| compound | space group | system | observed | method | computed band gap E_g [eV] |
|---|---|---|---|---|---|
| Co3Al2Ge | Cmmm, orthorhombic | on the lattice of Co3Ga2Ge | - | vdW-DF2 | 0.00 |
| MnHfF6 | R-3, rhombohedral | - | - | HSE06 | 5.94 |
| Nb2Pd3Pt3 | C222, orthorhombic | - | - | BEEF-vdW | 0.00 |
| CuF3 | C2/m | -2.4% biaxial strain in the (001) plane, other dimensions held | - | rVV10 | 0.77 |
| Ti3Pt3Ge2Sn | I-4m2 | - | - | HSE06 | 1.45 |
| Nowotny–Juza lithium zinc nitride | - | +0.5% uniaxial strain along [111] | unstrained LiZnN (F-43m): band gap = 1.91 eV (at an unstated temperature) | LDA | 0.75 |
| Co4AlInGaGe | Pmm2, orthorhombic | - | - | HSE06 | 0.00 |
| YGeBi | Cmcm, orthorhombic | - | - | r2SCAN | 0.00 |
| InGaSe2 | R3m | on the lattice of InAlSe2 | - | HSE06 | 0.00 |
| ordered Sc0.5In0.25Al0.25N | Pm, monoclinic | +1% biaxial strain in the (010) plane | - | HSE06 | 2.90 |
| ordered In0.25Ga0.25Al0.5Sb | P-4m2, tetragonal | - | - | HSE06 | 1.14 |
| chalcopyrite-type zinc silicon diphosphide | - | -1% biaxial strain in the (100) plane | unstrained ZnSiP2 (I-42d): band gap = 2.07 eV (experimental pseudodirect gap quoted from Landolt-Börnstein) | PBEsol+D3 | 1.12 |
| Mg5Y | Cmmm | +3.6% shear strain between [001] and [100] | - | AM05 | 0.00 |
| w-boron nitride | P63mc, hexagonal | -2.4% uniaxial strain along [1-100] | unstrained BN (phase not stated): band gap = 6.4 eV (300 K, indirect) | LDA | 4.85 |
| Au3NbSe2Te2 | Cmm2, orthorhombic | - | - | HSE06 | 1.49 |
| ZnPb2Se3 | P-3m1 | - | - | vdW-DF-C09 | 0.00 |
| Rh3Pd | I4/mmm, tetragonal | - | - | PBEsol+SOC | 0.00 |
| Ba2Cu2In | Immm | on the lattice of Ba2Ag2In | - | HSE06 | 0.00 |
| C6H4ClNO2 | P1, triclinic | at 3 GPa | - | r²SCANh | 3.76 |
| CuAl | Pmmn, orthorhombic | on the lattice of AgAl | unstrained CuAl (C2/m): band gap = 0 eV (metallic, no gap) | LDA | 0.00 |
| Al4NP3 | Amm2, orthorhombic | -0.75% biaxial strain in the (001) plane | - | HSE06 | 0.31 |
| Mg4IrPtIn2 | P-6m2 | - | - | vdW-DF-cx | 0.00 |
| NaCaAsO4 | I-4 | - | - | HSE06 | 5.60 |
| ordered Sr0.5Ca0.5Bi2O4 | Cm, monoclinic | - | - | HSE06+D3(BJ) | 3.75 |